DFT results

PtNi2IrGe2Si2 [Pm] was studied in PET-OMat-S (machine-learned potential), where its ΔH_f equals -0.4 eV/atom.
Within LDA, TaHfSe4 [P2/m] is found to have a ΔH_f of -1.1 eV/atom.
Within PBEsol, Mn3Co4Ni [Amm2] is found to have a ΔH_f of 0.0 eV/atom.
Within r2SCAN, Al2Ga2P3As [Pm] is found to have a ΔH_f of -0.6 eV/atom.
BaCoFeAs2 [I-4m2] was studied in MACE-MPA-0 (machine-learned potential), where its ΔH_f equals -0.6 eV/atom.
Experimentally, SiC (F-43m) has a formation enthalpy of -73.1 kJ/mol (give or take 0.033, at 298 K). 2H-SiC (initialized in the wurtzite phase) was studied in PBEsol, where its ΔH_f equals -0.2 eV/atom.
Au3AlGa2S3Se3 [Cm] was studied in r²SCAN+D3(BJ), where its ΔH_f equals -0.4 eV/atom.
hexagonal Co2Ge [P63/mmc] was studied in LAK (remark: doubtful: it includes the strain energy of another functional's geometry), where its ΔH_f equals 0.3 eV/atom.
L12 Fe3Ge was studied in SCAN, where its ΔH_f equals -0.2 eV/atom.
Pb3HfZr2O9 [Cmmm] was studied in SevenNet-l3i5 (machine-learned potential), where its ΔH_f equals -2.4 eV/atom.
ScGaAl2S6 [R3] was studied in WC (remark: doubtful: it includes the strain energy of another functional's geometry), where its ΔH_f equals -1.2 eV/atom.
Mn2AlSb [P21] was studied in PBEsol (remark: doubtful: it includes the strain energy of another functional's geometry), where its ΔH_f equals 0.0 eV/atom.